Computed values

We ran DFT (PBEsol) on NiFe [P-6m2] and found that its mean Fermi velocity is 3.447 10⁵ m/s, its spin polarisation near the Fermi level is -48.90 %, its largest spin moment on one atom is 2.457 μB, its Drude plasma energy (mean over directions) is 5.765 eV, its Drude plasma energy (in the basal plane) is 6.003 eV and its Drude plasma energy (along c) is 5.259 eV. When Fe0.5Ni0.5 (alloy, Fm-3m) is measured, the ordered moment is 2.54 μB (single crystal, for Fe, 300 K, disordered, neutron scattering). When the cobalt platinum silicide CoPtSi2 [P4mm] is calculated with WC (remark: doubtful: it includes the strain energy of another functional's geometry), the formation energy is -0.52 eV per atom. We ran DFT-LDA on a sheet of BiSbSe3 (+1.2% biaxial strain in its plane) and found that its lowest optical phonon at the zone centre (negative if imaginary) is 48.10 cm⁻¹. We ran PET-MAD-S 1.6 (machine-learned potential) on Pt2GeSi [Pmc21] and found that its lowest optical phonon at the zone centre (negative if imaginary) is -31.22 cm⁻¹. When the tantalum oxide Ta2O5 [Pmmn] (+2% biaxial strain in the (100) plane) is calculated with DFT (PBEsol), the volume is 14.2 Å³ per atom. In experiments on unstrained Ta2O5 (Pmmm), the volume is 12.73 Å³/atom (diffraction). When the cobalt germanide CoGe2 [Cmce] (-1% uniaxial strain along [010]) is calculated with DFT (PBEsol), the longest distance from Co to its first shell of neighbours is 2.520 Å and the mean transverse strain is 0.282 %. We ran DFT (PBEsol) on the indium antimonide InSb (+1.5% biaxial strain in the (001) plane) and found that its volume is 34.7 Å³ per atom. In experiments on unstrained InSb (F-43m), the volume is 34.12 Å³/atom (diffraction). When rock-salt CuCl is calculated with MACE-MPA-0 (machine-learned potential), the volume is 17.0 Å³ per atom. In the lab, CuCl (P63mc) shows a volume of 21.25 Å³/atom (diffraction). When the niobium titanium nitride Nb3TiN4 [P-6m2] is calculated with PET-MAD-S 1.6 (machine-learned potential), the volume is 10.6 Å³ per atom. We ran DFT-LDA on Ti2Ru2CN [I-4m2] and found that its formation energy is -0.61 eV per atom. When CdMnSeTe [Cm] is calculated with SevenNet-l3i5 (machine-learned potential), the formation energy is -0.40 eV per atom. When In4Sb3I3 [P2/m] (-2.25% biaxial strain in the (001) plane) is calculated with DFT (PBEsol), the volume is 32.1 Å³ per atom. We ran DFT (PBEsol) on intermetallic CoPd [P-6m2] (+1.5% uniaxial strain along [0001], other dimensions held) and found that its magnetic moment is 1.12 μB per atom. Measurements on unstrained CoPd (phase not stated) find a saturation moment per atom of 1.16 μB. We ran PBE+D3(BJ) on wurtzite AlSb [P63mc] and found that its energy relative to the zinc blende structure is 8.13 meV/atom. We ran PBE+D3(BJ) on AlB3N4 [Imm2] (at 2 GPa) and found that its volume is 9.4 Å³ per atom. When BaSr2Hf3O9 [P-3m1] is calculated with WC, the calculated band gap is 3.67 eV. When Nb2VN3 [Immm] is calculated with DFT (PBEsol), the longest distance from V to its first shell of neighbours is 2.154 Å. We ran DFT (PBE) on intermetallic Nb3Sn [Pm-3m] (+1.2% shear strain between [001] and [110]) and found that its density of states within about 0.2 eV of the Fermi level is 1.041 states/eV per atom, its energy relative to the unstrained cell is 0.597 meV/atom and its shear stress is 0.843 GPa. When K2MnP2O7 [P-42_1m] is calculated with PBE+U, the largest spin moment on one atom is 4.620 μB. When the zinc tin telluride Zn3Sn2Te5 [C2/m] is calculated with DFT (PBEsol), the volume is 25.8 Å³ per atom. When intermetallic Zr2OsCu [P4/mmm] (+1.6% uniaxial strain along [110]) is calculated with DFT (PBE), the energy relative to the unstrained cell is 2.202 meV/atom and the uniaxial stress, positive in tension is 2.585 GPa. When Pb2Si3C3Sn2 [R3m] (at 4 GPa) is calculated with DFT (PBEsol), the volume is 17.7 Å³ per atom. We ran DFT (PBEsol) on HfTiO2 [R-3m] (at 5 GPa) and found that its density of states within about 0.2 eV of the Fermi level is 0.601 states/eV per atom and its mean Fermi velocity is 4.185 10⁵ m/s. When the lithium yttrium niobium nitride Li4YNbN4 [P2/m] is calculated with DFT (PBEsol), the lattice constant a is 5.405 Å, the lattice constant b is 3.253 Å, the lattice constant c is 5.747 Å, the density is 4.365 g/cm³, the mean distance to the nearest neighbour is 2.040 Å and the β of the conventional cell is 90.22 °. We ran SCAN on B2Te5 [I4/m] and found that its calculated smallest direct gap is 1.213 eV. We ran rev-vdW-DF2 on ordered SnS0.25Se0.625Te0.125 [Pm] and found that its mean distance from the Sn site to its first shell of neighbours is 2.789 Å. We ran DFT-LDA on LiZnSn2 [P-3m1] and found that its density of states within about 0.2 eV of the Fermi level is 0.357 states/eV per atom and its mean Fermi velocity is 8.721 10⁵ m/s. When the hafnium tantalum carbide HfTaC2 [P2/m] (P2/m order) is calculated with PET-MAD-S 1.6 (machine-learned potential), the volume is 11.7 Å³ per atom. When ordered Hf0.25Ti0.5Zr0.25N [P2/m] is calculated with DFT (PBE), the density of states within about 0.2 eV of the Fermi level is 0.406 states/eV per atom. We ran RPBE+SOC on ordered Hf0.5Ti0.5N [P4/mmm] and found that its density of states within about 0.2 eV of the Fermi level is 0.385 states/eV per atom and its mean Fermi velocity is 7.737 10⁵ m/s. We ran PBE+U on the cesium chromium fluoride Cs3CrF7 [P4/mbm] and found that its formation energy is -2.97 eV per atom. We ran DFT (r2SCAN) on HfSnSe4 [P4/mmm] (at 2 GPa) and found that its change in volume is -2.789 %.